Calculated properties

Compound & Space group & experiment & Method & Remark & K$_0$ [GPa] \\
\hline
half-Heusler TiCoSb & F-43m & - & rev-vdW-DF2 & - & 148 \\
NiSO4·H2O & C2/c & bulk modulus 63.4 GPa (single crystal, single-crystal XRD in a diamond-anvil cell to 2.3 GPa) & AM05 & - & 66 \\
YAB (yttrium aluminum borate) & No. 155 & - & r2SCAN+rVV10, Reuss's bound, as under hydrostatic pressure & - & 199 \\
permingeatite (Cu$_3$SbSe$_4$) & - & - & BEEF-vdW & - & 53 \\
YAG (yttrium aluminum garnet) & - & bulk modulus 187 GPa (garnet, single crystal, from measured elastic constants, Brillouin scattering) & DFT-r2SCAN & - & 188 \\
hcp Sc & P63/mmc & bulk modulus 56.6 GPa (CRC Handbook value) & DFT (LDA) & - & 62 \\
bromellite (beryllia) & - & bulk modulus 224.4 GPa & AM05 & - & 213 \\
titanite-type CaSi2O5 & C2/c & bulk modulus 178.2 GPa (single crystal, single-crystal X-ray diffraction to 5.9 GPa) & r2SCAN+rVV10 & - & 185 \\
alpha-silver gallium oxide & - & bulk modulus 169 GPa (3-layer polytype, powder, synchrotron XRD to 9.7 GPa) & HSE06+D3 & - & 167 \\
cubic zinc(II) selenide & - & bulk modulus 62.4 GPa (zincblende) & RPBE & - & 50 \\
CsCl-type CsI & Pm-3m & bulk modulus 13 GPa (cubic, polycrystal, 293 K) & PBEsol, Reuss's bound at 300 K, on the crystal relaxed again in that & - & 10 \\
lithium azide & No. 12 & bulk modulus 19.1 GPa (equation of state) & RPBE & - & 29 \\
SrGeO3 & Pm-3m & bulk modulus 194 GPa (powder X-ray diffraction in a diamond anvil cell) & r2SCAN0 & - & 215 \\
AlB2-type scandium diboride & - & bulk modulus 196 GPa (powder, high-pressure X-ray diffraction) & AM05 & - & 201 \\
barium magnesium fluoride & No. 36 & bulk modulus 60.65 GPa (orthorhombic, 293 K, adiabatic, Hill average of single-crystal constants, ultrasonic pulse) & revPBE & - & 52 \\
goslarite (ZnSO$_4$·7H$_2$O) & - & - & AM05 & - & 25 \\
calcium magnesium metasilicate diopside & - & bulk modulus 104.1 GPa (monoclinic clinopyroxene, single crystal, 300 K, single-crystal XRD in diamond anvil cell) & PET-OMAD, Reuss's bound at 300 K, on a structure that the potential relaxed and DFT didn't & - & 93 \\
rutile titania & No. 136 & bulk modulus 210.6 GPa (rutile, 298 K, Reuss value from single-crystal elastic constants) & rVV10 & - & 212 \\
β-dimolybdenum nitride & - & Mo2N (phase not stated): bulk modulus 301 GPa & DFT (LDA) & - & 335 \\
colquiriite lithium calcium hexafluoroaluminate & - & - & B3LYP & - & 69 \\
rutile GeO2 & P42/mnm & bulk modulus 250 GPa (rutile type) & DFT-r2SCAN & - & 250 \\
α-tungsten carbide & - & bulk modulus 384 GPa (WC-type (Bh), given as compressive modulus) & r2SCAN+D4 & - & 410 \\
BaFeSi4O10 & P4/ncc & bulk modulus 62 GPa (gillespite I (tetragonal), single crystal, isothermal, static compression) & AM05, Reuss's bound, as under hydrostatic pressure & - & 80 \\
magnesium ferrite & No. 74 & MgFe2O4 (inverse spinel, Fd-3m): bulk modulus 182 GPa (powder) & DFT-PBE & - & 157 \\
hübnerite (manganese(II) tungstate) & - & bulk modulus 131 GPa (single crystal, high-pressure single-crystal diffraction of Macavei and Schulz) & r2SCAN+D3 & D3 may have made this false & 144 \\
NaMnF3 & Pnma & - & PBE+D3 & - & 63 \\
face-centered cubic metallic rhodium & - & bulk modulus 270.4 GPa (300 K) & BLYP & - & 217 \\
CsCl-type cesium bromide & - & bulk modulus 15.7 GPa (B2 (CsCl-type)) & vdW-DF3-opt2 & - & 18 \\
lithium fluoride & No. 225 & bulk modulus 67.1 GPa (NaCl structure, 298 K, adiabatic) & HSE06+D3 & - & 84 \\
NbIr & P4/mmm & bulk modulus 301 GPa (CuAu type) & DFT-r2SCAN & - & 276 \\
scandium trifluoride & No. 221 & bulk modulus 60 GPa (powder, high-pressure diffraction in silicone oil) & rVV10 & - & 93 \\
sillenite-type Bi$_{12}$GeO$_{20}$ & - & bulk modulus 63.3 GPa & revTPSS & - & 59 \\